Computed values

surface-bound SiCl<sub>4</sub> on (210)-oriented TiSi (silicon termination, axial lengths b < c < a) | optB88-vdW//rev-vdW-DF2 (remark: the same calculation in rev-vdW-DF2 missed its lab check) | adsorption energy E<sub>ads</sub> (negative = bound) -0.66 eV | energy of formation from HCl(g), SiH<sub>4</sub>(g) and H<sub>2</sub>(g) -3.92 eV
α-cristobalite SiO<sub>2</sub>(101) with a single-silanol density of 4.9 nm⁻², band of the symmetric C-H stretch of CH3 bonded to C (one mode per cell) at the reacting site after the step O-H* + Ru(EtCp)(dmpd) → O-Ru(EtCp)* + Hdmpd (dmpd = 2,4-dimethylpentadienyl), cell area 1.6 nm² | DFT (PBEsol) (remark: the product may have lower forms) | average length of the bonds undergoing the stretching vibration 1.103 Å
clean RuAl(110), Al atom (bonded to 2 C and Cl, and to 2 Ru and Al of the surface) of intact adsorbed AlMe2Cl, adsorption density 1.00 nm⁻² | RPBE ΔSCF on r²SCAN+rVV10 geometries (remark: its lab check passed, but had no case like this; at best metastable, as a reacted form is lower) | ΔE<sub>B</sub>(Al 2p3/2) relative to the substrate line 1.25 eV
amorphous WO<sub>3</sub> surface bearing 4.1 OH groups per square nanometer, a model of the native oxide on W metal, reaction SiMe2(NMe2)2 → SiMe2(NMe2)* + NMe2* (SiMe2(NMe2)2 = bis(dimethylamino)dimethylsilane), 1.46 nm² supercell | rev-vdW-DF2//r²SCAN+rVV10 (remark: not checked against measurements; one patch of a glass that a learned potential made) | reaction energy with the products still adsorbed, referenced to the separated reactants -1.38 eV
the reaction SiF3I* → SiF2I* + F* on Si-terminated CoSi2(111) | r²SCAN+rVV10//rev-vdW-DF2 (remark: not checked against measurements) | energy of reaction with all species adsorbed separately -0.66 eV
a-InZnO (In:Zn = 1:2), O atom (bonded to 2 In and 2 Zn; 2.57 Å from the defect) at an O vacancy holding one H (charge +1; as H on metal; the missing O was bonded to 1 In and 2 Zn; nearest metals Zn at 1.9 Å, In at 2.0 Å, Zn at 2.0 Å, In at 3.2 Å and Zn at 3.3 Å) | r2SCAN meta-GGA (remark: not checked against measurements; a learned potential made the glass; without the cell's charged background, about 0.2 eV higher per unit of positive charge; with the core hole its sign may differ) | O 1s BE shift (initial state only) vs. mean O BE of the defect-free film 0.15 eV | initial-state O 1s core-level shift (CLS) from the same atom's binding energy in the pristine structure 0.30 eV
wurtzite ZnO, aluminum incorporated on the zinc sublattice | r2SCAN meta-GGA | Al–O nearest-neighbour bond length for charge +1 1.79 Å | Δr(Al) from the lattice site, q = +1 0.01 Å
one He atom on free-standing monolayer 1H-MoS2 with one Mo vacancy | RPBE-D3(0) on r²SCAN+rVV10 geometries (remark: r2SCAN+rVV10 missed its lab check on the few such cases measured) | adsorption energy at the physisorption minimum (negative for binding) -0.021 eV | energy at the in-pore minimum relative to the free gas 0.77 eV
diamond cubic Si, carbon-vacancy complex, charge -1, spin 1/2, about Cs symmetry, nucleus: Si with 3 Si at 2.33 to 2.34 Å, with the most spin | PBEsol on HSE06 geometries | net unpaired spin inside the atomic Voronoi polyhedron 0.403 electrons
MoBr4 adsorbed on Mo(110) | detailed balance with unit sticking on optB88-vdW//rev-vdW-DF2 (remark: the same calculation in rev-vdW-DF2 missed its lab check on binding energies; some starts fell apart, so it may be short-lived) | log10 of the desorption rate constant in s⁻¹ at 200 °C -47.4 | log10 of the desorption rate constant in s⁻¹ at 300 °C -36.1 | log10 of the desorption rate constant in s⁻¹ at 400 °C -28.1
rutile GeO<sub>2</sub> (P4<sub>2</sub>/mnm, No. 136), spherical average | HSE06 (partly with r²SCAN force constants) + Boltzmann transport (3- and 4-phonon and isotope scattering) (remark: not checked against measurements) | lattice contribution to the thermal conductivity at 200 K 93.9 W/mK | lattice contribution to the thermal conductivity at 300 K 52.5 W/mK | lattice contribution to the thermal conductivity at 400 K 36.2 W/mK | lattice contribution to the thermal conductivity at 600 K 22.6 W/mK; vs observed: GeO2 (P42/mnm): thermal conductivity = 52.9 W/(m K) (film, 1100 nm, along c, 300 K, time-domain thermoreflectance)
MgO (Fm-3m), interstitial C | HSE06 hybrid DFT (remark: a lower state may be missing; the host's gap may be too narrow; this method missed its lab check) | transition level ε(1+/0) measured from the VBM 2.92 eV | transition level ε(1+/0) measured down from the CBM 3.62 eV | transition level ε(0/1−) measured from the VBM 5.26 eV | transition level ε(0/1−) measured down from the CBM 1.28 eV | transition level ε(1−/2−) measured from the VBM 5.66 eV | transition level ε(1−/2−) measured down from the CBM 0.87 eV
SiC (P6<sub>3</sub>mc, No. 186), single-layer Shockley stacking fault, (4,2) in Zhdanov's notation, in the (0001) plane, 6H polytype, Zhdanov notation read towards the Si face, 2% biaxial compressive strain in the plane, fault repeat distance 45 Å | TASK on r²SCAN geometries (remark: not checked against measurements; a shift away from the gap comes only from the repetition) | computed band gap reduction 0.185 eV | valence band maximum relative to that of the perfect crystal -0.005 eV | CBM shift relative to the perfect crystal -0.190 eV
a-InGaZnO<sub>4</sub> (low density, 5.53 g/cc), Zn atom (bonded to 5 O; 3.31 Å from the defect) at an O vacancy holding one H (charge +1; as H on metal; the missing O was bonded to 3 In and 1 Zn; nearest metals In at 1.8 Å, In at 2.5 Å, In at 2.8 Å, In at 2.9 Å and Zn at 3.0 Å) | r2SCAN meta-GGA (remark: not checked against measurements; a learned potential made the glass; without the cell's charged background, about 0.2 eV higher per unit of positive charge; with the core hole its sign may differ) | Zn 1s BE shift (initial state only) vs. mean Zn BE of the defect-free film -0.02 eV | initial-state Zn 1s core-level shift (CLS) from the same atom's binding energy in the pristine structure 0.09 eV
Ti(N(CH3)2)3Cp adsorbed on Al-terminated Al3Ti(110) | detailed balance with unit sticking on optB88-vdW//rev-vdW-DF2 (remark: the same calculation in rev-vdW-DF2 missed its lab check on binding energies) | log10 of the desorption rate constant in s⁻¹ at 200 °C 8.1 | log10 of the desorption rate constant in s⁻¹ at 300 °C 10.2 | log10 of the desorption rate constant in s⁻¹ at 400 °C 11.6
beta-Si<sub>3</sub>N<sub>4</sub>, pair made of an interstitial hydrogen atom and boron incorporated on the silicon sublattice, charge -1, spin 1/2, about C1 symmetry, nucleus: B with 4 N at 1.60 to 1.62 Å, part of the defect, 2.94 Å from the atom with the most spin | r²SCAN on HSE06 geometries (remark: this charge is never the stable one; in a test radical the isotropic part was over 25% off the all-electron value) | a<sub>iso</sub>(¹¹B) -0.43 MHz | axial part b of the boron-11 hyperfine tensor (where A∥ = a + 2b) 0.88 MHz
adsorbed CH<sub>3</sub> on the Al/Rh-terminated (110) surface of RhAl, surface cell area 1.01 nm² | RPBE//rev-vdW-DF2 (remark: not checked against measurements) | average chemisorption or physisorption energy per adsorbate at 1.0 per nm², negative if bound -1.36 eV | average chemisorption or physisorption energy per adsorbate at 3.0 per nm², negative if bound -1.34 eV | average chemisorption or physisorption energy per adsorbate at 4.9 per nm², negative if bound -1.31 eV | average chemisorption or physisorption energy per adsorbate at 5.9 per nm², negative if bound -1.30 eV | average chemisorption or physisorption energy per adsorbate at 7.9 per nm², negative if bound -1.21 eV | average chemisorption or physisorption energy per adsorbate at 8.9 per nm², negative if bound -1.06 eV
H-covered Si<sub>0.5</sub>Ge<sub>0.5</sub>(100) surface (2×1, 1 H on each dimer atom), etch step (*Si)2Ge(OH)2 + H2O(g) + H2O(g) → (*Si)Ge(OH)3 + *SiH + H2O(g) (H2O breaking the Ge-Si back bond, with a second H2O as the proton's relay; once the site has reacted with 1 H2O), reacting Ge: initial d(Ge-O) = 1.79, 1.81 Å, d(Ge-Si) = 2.40, 2.41 Å, 2.40 Å bond broken, 1.22 nm² supercell | transition-state theory on r²SCAN+rVV10 (remark: this method missed its lab check on barriers; one random arrangement of the alloy) | log10(k/s⁻¹) for barrier crossing from the adsorbed state at 25 °C -23.7 | log10(k/s⁻¹) for barrier crossing from the adsorbed state at 250 °C -8.6 | log10(k/s⁻¹) for barrier crossing from the adsorbed state at 600 °C -0.6
LaRh<sub>2</sub>Si<sub>2</sub> (I4/mmm, No. 139), after r2SCAN structural relaxation | r²SCAN with spin–orbit coupling | areal ballistic conductance for transport normal to the (001) plane 0.566 ×10¹⁵ S/m² | areal ballistic conductance for transport normal to the (100) plane 0.399 ×10¹⁵ S/m² | areal ballistic conductance for transport normal to the (110) plane 0.390 ×10¹⁵ S/m² | areal ballistic conductance for transport normal to the (101) plane 0.444 ×10¹⁵ S/m² | areal ballistic conductance for transport normal to the (111) plane 0.419 ×10¹⁵ S/m²
gaseous ZrH2F2, name: difluorodihydridozirconium | binary-encounter-Bethe (BEB) theory on Hartree-Fock orbitals with an ωB97M-V threshold (remark: not checked against measurements; Hartree-Fock's electronic state may differ from DFT's) | total electron impact ionisation cross-section at 100 eV 6.42 Å² | total electron impact ionisation cross-section at 200 eV 5.53 Å² | total electron impact ionisation cross-section at 500 eV 3.50 Å² | total electron impact ionisation cross-section at 1000 eV 2.19 Å²
amorphous HfO<sub>2</sub> with 6.7×10¹⁴ OH/cm², reaction TiCl4 → TiCl3* + Cl*, 1.19 nm² supercell | optB88-vdW//r²SCAN+rVV10 (remark: not checked against measurements; one patch of a glass that a learned potential made; other bonds change too) | reaction energy with the products still adsorbed, referenced to the separated reactants -1.53 eV
Sc<sub>3</sub>OsC<sub>4</sub> (C2/m, No. 12), r2SCAN-optimized geometry with lattice parameters b < c < a | LAK + Boltzmann transport with a constant mean free path (remark: the same calculation in r2SCAN missed its lab check; may not be converged; so anisotropic that a polycrystal's value can lie far from the mean) | single-band carrier concentration at 295 K from the absolute value of the mean R<sub>H</sub> 3.53 ×10²² cm⁻³ | Hall mobility per nm of mean free path at 295 K 0.679 cm2/V·s
gas-phase reaction ReO3H → ReO3 + H | ωB97M(2)//PBE0-D3(BJ) (remark: not checked against measurements) | bond dissociation energy at 298 K (as an enthalpy) 341.4 kJ mol⁻¹
gaseous W(O)Me2, name: dimethyloxotungsten | ωB97X-D3(BJ) (remark: a ground state's spin is unsure) | W–O interatomic distance 1.688 Å | tungsten–carbon distance (centre to ligand) 2.135 Å | C–W–C angle 119 degrees | C–W–O valence angle 120 degrees
the reaction SiH3Cl* → SiH2Cl* + H* on Si-terminated MnP-type RhSi(011) (axes b < a < c) | optB88-vdW//rev-vdW-DF2 (remark: the same calculation in rev-vdW-DF2 missed its lab check) | barrier height from the adsorbed reactant to the transition state 0.13 eV | E<sub>a</sub>,app (from the gas-phase reactant) -0.42 eV
N_O accompanied by added H near the interface of an a-SiO<sub>2</sub> layer on a-InGaZnO<sub>4</sub> (model #2), depth in a-InGaZnO<sub>4</sub> = 1.5 Å, relative to interface 1 | r2SCAN meta-GGA (remark: one site in one model; an unsure charge correction; the passivant doesn't stay bonded at the defect; a nearby site is lower; a lower state of another sort isn't counted; includes a wider rearrangement of the stack; its depth differs with its charge; not checked against measurements) | binding energy versus interstitial H 5.0 Å into amorphous InGaZnO<sub>4</sub>, positive if bound, p-type limit with E<sub>F</sub> at the a-InGaZnO<sub>4</sub> VBM 1.08 eV
amorphous In2O3, O atom (bonded to 3 In; 3.46 Å from the defect) at an O vacancy holding two H (charge 0; as two H on metals; the missing O was bonded to 4 In; nearest metals In at 2.0 Å, In at 2.1 Å, In at 2.9 Å, In at 3.2 Å and In at 3.6 Å) | r2SCAN meta-GGA (remark: such values missed their lab check; a learned potential made the glass; the structure isn't a minimum in HSE06) | ¹⁷O quadrupole coupling C_Q (eQV_zz/h) 4.31 MHz | asymmetry parameter of the nuclear quadrupole interaction 0.34
amorphous 2:1:1 indium-gallium-zinc oxide, O atom (bonded to 2 In and 1 Ga; 3.74 Å from the defect) at interstitial H (charge -1; as H on metal; nearest metals In at 1.8 Å, In at 1.9 Å, Ga at 2.8 Å, In at 3.4 Å and Ga at 3.5 Å) | HSE06 on r²SCAN geometries (remark: such values missed their lab check; a learned potential made the glass; usually not the lowest form at this charge) | ¹⁷O quadrupole coupling C_Q (eQV_zz/h) 4.63 MHz
near-interface oxygen vacancy in a-HfO<sub>2</sub>/a-InGaZnO<sub>4</sub>, 4-coordinated site (all Hf) in amorphous HfO<sub>2</sub>, 3.7 Å away from interface 1 | HSE06 hybrid DFT (remark: one site in one model; shallow levels aren't counted; a lower structure may be missing) | stable charge q between the valence and conduction band edges of a-InGaZnO<sub>4</sub> 2 e
alpha-GaN, sulfur incorporated on the nitrogen sublattice, lowest-energy configuration for each charge state | r2SCAN meta-GGA (remark: not checked against measurements) | relaxation volume (charge state +1, electron reservoir at the VBM) 13.0 Å³ | relaxation volume in charge state +1 with the Fermi level at the conduction band minimum 18.7 Å³ | rate of change of the formation energy with equibiaxial tensile strain in (001), charge +1, Fermi level at the top of the valence band -268 meV/% | strain derivative of the defect formation energy under uniaxial tension along [100], charge state +1, Fermi level at the VBM -90 meV/%
HfSi (Pnma, No. 62), hafnium-site vacancy | RPBE + dilute-defect thermodynamics with r²SCAN vibrations (remark: the same calculation in r2SCAN missed its lab check on diffusion in compounds) | log10 of the equilibrium defect site fraction (per lattice site) at 400 °C, on-stoichiometry -14.5 | log₁₀ of the thermal-equilibrium defect concentration per lattice site at 400 °C for an 0.2 at.% Hf excess -26.5 | log₁₀ of the thermal-equilibrium defect concentration per lattice site at 400 °C for an 0.2 at.% Si excess -6.0
amorphous Al2O3 with 7.2 OH per nm², reaction CHO2* + H* → HCOOH at a full inhibitor layer of HCOOH (bound by HCOOH + OH* → CHO2* + H2O; 4.5 per nm²), 1.11 nm² cell | transition-state theory on HSE06-D3(BJ)//r²SCAN+rVV10 (remark: r2SCAN+rVV10 missed its lab check on layers' densities and losses; one patch of a glass that a learned potential made; other bonds change too; the slab has a lower form) | activation energy of the forward reaction from the local Arrhenius slope at 250 °C 1.06 eV | base-10 logarithm of the forward rate constant in s⁻¹ at 250 °C 3.2 | log10(k_−1/s⁻¹) for the reverse step at 250 °C 12.2 | Arrhenius activation energy for desorption of the gaseous product at 250 °C 0.40 eV | common logarithm of k<sub>des</sub> in s⁻¹ for the volatile product at 250 °C 12.7